DFT results

MgBe4S5 [C2, #5] / r2SCAN (remark: without LO-TO splitting) / highest optical phonon frequency at Γ 631 cm⁻¹
BaZn2S3 [Pmn21, #31] / r2SCAN / net spin moment 0.00 μ_B/atom
VGaAl2 [P42/mmc, #131] / r2SCAN / cell volume per atom 14.3 Å^3/atom
Ba2P7Br [P21/m, #11] / r²SCAN+rVV10 / cell volume per atom 25.6 Å^3/atom
KWO2N [Pbcm, #57], start: r²SCAN / GW (G0W0 from r²SCAN) / calculated E_gap 4.38 eV
Sb3AsO6 [P-1] / HSE06 / calculated lowest direct bandgap 3.33 eV
beta-Cd3TeO6 / r2SCAN / calculated E_gap 1.39 eV
RuBe [Cmcm, #63] / time-dependent r²SCAN / position of the main maximum of −Im(1/ε) in TD-DFT 25.9 eV
CaCu [P63/mmc] / PBEsol / resistivity ρ at 300 K 9.6 μΩ-cm
Li2ZnAl2O5 [P21, #4] / r2SCAN (remark: without LO-TO splitting) / highest optical phonon frequency at Γ 821 cm⁻¹
Li2Tl3Te6 [I4/mmm, #139] / a learned potential, on a structure that the potential relaxed and DFT didn't / V_MLIP (MLIP-relaxed geometry, not DFT-relaxed) 30.19 Å^3/atom / energy of formation ΔE_f from a machine-learned interatomic potential at the geometry optimized with that potential rather than DFT -0.381 eV/atom / MLIP energy above competing phases (MLIP-relaxed structure, no DFT relaxation) 74 meV per atom
TlSmS2 [R-3m, #166] / r²SCAN+rVV10 (remark: 4f moments left out) / net spin moment 0.00 μ_B/atom
BiSI [P4/nmm, #129] / r²SCAN+rVV10 / energy separation to the next band at the valence band maximum 0.39 eV / smallest vertical gap to the next band up among states near the conduction band edge 0.08 eV / smallest separation ΔE_min to the next band for near-edge hole states 0.00 eV / average in-plane electron effective mass 0.14 m0
Mn5Si3-type Zr5Si3 [P63/mcm], temperature: 1600 / PET-MAD / mean α_L (300–1600 K) from uMLIP molecular dynamics 8.6 ppm/K / max-to-min spread Δα of the unit-cell axial expansivities between 300 and 1600 K in MD simulations using a universal potential 8.9 ppm/K
Li5NBr2 [Immm] / r²SCAN+rVV10 / volumetric mass density 2.56 g/cm^3 / formation energy with respect to competing phases -12 meV per atom / E_coh 3.10 eV/atom
PbAuSe [P213] / r2SCAN / net spin moment 0.00 μ_B/atom
Cd2ZnO3 [R3m, #160] / r2SCAN / formation energy -1.29 eV/atom
BaS2O7 [C2] / r2SCAN / volumetric mass density 3.68 g/cm^3 / formation energy with respect to competing phases 27 meV per atom / E_coh 4.70 eV/atom
CsICl2 [R-3m] / r²SCAN+rVV10 / dn_avg/dP 49.14 10⁻³ per GPa / highest photoelastic stress coefficient 33.3 per TPa / largest longitudinal-mode acousto-optic figure of merit 71.18 10⁻¹⁵ s³/kg / largest Brillouin scattering figure of merit n⁷p²/ρv 925.5 10⁻⁹ m² s/kg
Cu3TaTe4 [P-43m] / r2SCAN / volumetric mass density 6.91 g/cm^3 / formation energy with respect to competing phases -91 meV per atom / E_coh 3.92 eV/atom
Li4WO5 [C2/m] / r²SCAN+U / volumetric mass density 5.57 g/cm^3 / formation energy with respect to competing phases 13 meV per atom
Sr4NiHg [F-43m], wavelength: 633, thickness: 10 / r2SCAN / plasma energy (minimum over polarisation directions) 1.74 eV / intermediate principal plasma energy normalized to the largest 1 / power reflection coefficient at 633 nm 62 % / plasmonic figure of merit −ε′/ε″ at 633 nm 0.55 / L* colour parameter 84 / a* -4
Nb2AsN [P63/mmc, #194] / r2SCAN / cell volume per atom 14.2 Å^3/atom
NaBeAs2 [P4/nmm, #129] / r²SCAN+rVV10 / volumetric mass density 4.01 g/cm^3 / formation energy with respect to competing phases 90 meV per atom / E_coh 3.11 eV/atom / DOS(E_F) 0.21 per eV per atom
GaO(OH) [P21/m, #11] / r²SCAN+rVV10 / volumetric mass density 4.93 g/cm^3 / E_coh 4.51 eV/atom [experimental value: GaO(OH) (orthorhombic, Pnma): density 5.23 g/cm³ (298 K)]
NaTl-type LiZn [Fd-3m, #227] / r2SCAN / resistivity ρ at 300 K 7.5 μΩ-cm
(NO)(BF4) [C2, #5] / BSE on r²SCAN / N K-edge XLD 25.763 Mb / BSE depth of the lowest-energy N K-edge XAS peak below the CBM 9.4 eV
Cd2SbBF4 [P212121, #19] / r²SCAN+rVV10 / cell volume per atom 20.6 Å^3/atom
NaCdO(OH) [Cmcm] / r²SCAN+rVV10 / net spin moment 0.00 μ_B/atom
SnSi [F-43m] / r²SCAN+rVV10 / formation energy 0.15 eV/atom
TiO2 [P2/m, #10] / r2SCAN / formation energy -3.29 eV/atom [experimental value: TiO2 (P42/mnm): formation enthalpy -943.9 kJ/mol (298 K, CODATA review of thermochemical data)]
Li4TlTe3 [P4/mmm, #123] / r2SCAN / cell volume per atom 26.1 Å^3/atom